Simulation summary

crystal  space group  system  method  result  expt.
Sr2FeMoO6  I4/m  -  r2SCAN, for the best-conducting or the mean polarisation  lowest plasmon energy ħω_p (highest-conductivity or averaged polarization) 1.27 eV  -
Ge2SbO6  P-31m  (0001) face  r2SCAN+rVV10  E_vac − EF 4.53 eV  -
Li2B  Immm  -  DFT (r2SCAN)  mean atomic volume 13.8 Å³/atom  -
AlSiCN  Pmn2_1  (010) face  DFT (r2SCAN)  surface energy per unit area 2.34 J/m²  -
CaY4ReIr2AlH24  R3m  -  r2SCAN with the gap of HSE06, with independent particles  imaginary part of the film's refractive index at 193 nm 1.54; n (film, λ = 193 nm) 2.86  -
ZrTeS  P21/m  -  r2SCAN+rVV10  mean atomic volume 28.2 Å³/atom  -
silicon dioxide  R-3c  -  DFT (r2SCAN)  rigidity modulus 66 GPa; Young's modulus 171 GPa  SiO2 (amorphous): Young's modulus 72.4 GPa (fiber); SiO2 (quartz, P3121): shear modulus 29.47 GPa (single crystal, AT-cut plate, thickness-shear mode)
Pb8Cu2O9  P1  -  r2SCAN+U  rigidity modulus 10 GPa; Young's modulus 25 GPa  -
manganese(II) sulfide  P6_3/mmc  -  r2SCAN+U  ΔHf -1.08 eV per atom  MnS (green, I, Fm-3m): formation enthalpy -48.8 kcal/mol
BaMg2Bi2  P-3m1  temperature: 900, bands: hse06, carriers: holes, doping: 19  strained cells' stresses (r2SCAN)  longitudinal elastic stiffness given to AMSET 68 GPa  -
ScNb2GeC  Cmcm  -  DFT (PBEsol)  rigidity modulus 103 GPa; Young's modulus 260 GPa  -
IrBO3  R-3c  -  DFT (r2SCAN)  ΔHf -1.60 eV per atom  -
perovskite-type YRh3B  Pm-3m  -  r2SCAN+rVV10  mean atomic volume 14.4 Å³/atom  volume 14.44 Å³/atom (diffraction)
Pd2Au3  C2/m  spin-orbit: if heavy  the Boltzmann equation for a metal (on r2SCAN's electron-phonon coupling, with PBEsol's spin-orbit correction)  r2SCAN electron-phonon resistivity at 300 K, SOC-corrected where applicable 2.90 μΩ·cm; phonon-limited resistivity at 300 K along the most conductive direction (r2SCAN, with any spin-orbit correction) 2.41 μΩ·cm; resistivity along the most resistive direction divided by that along the least resistive (r²SCAN, any spin-orbit correction included) 1.38; electron mean free path λ at 300 K (r2SCAN, with any SOC correction) 48.1 nm; τ_Drude (300 K, r2SCAN, SOC-corrected where applicable) 56.0 fs; r2SCAN square-wire resistivity ρ (w = 8 nm, T = 300 K, any SOC correction included) 15.9 μΩ·cm  -
monoclinic As2Se3  P21/c  -  r2SCAN+rVV10  rigidity modulus 14 GPa; Young's modulus 33 GPa  As2Se3 (amorphous): shear modulus 7 GPa, Young's modulus 17.39 GPa
Be2GeO4  I-42d  temperature: 300  DFT (r2SCAN)  LTC in the direction of easiest heat flow at 300 K from the phonon Boltzmann equation at the r2SCAN level 51.04 W/(m·K); lattice contribution to the thermal conductivity at 300 K (directional average, single isotope per element, r2SCAN + BTE) 54.90 W/(m·K); relative weight of four-phonon processes in the scattering of heat-conducting phonons at 300 K (r2SCAN Boltzmann transport) 1.9 %; phonon mean free path at which the normalized cumulative κL reaches 0.5 (BTE with r2SCAN, T = 300 K) 124.0 nm; κ_lat along the a axis at 300 K from the phonon Boltzmann equation in r2SCAN 51.04 W/(m·K); b-axis κl at T = 300 K obtained by solving the BTE with the r²SCAN functional 51.04 W/(m·K)  -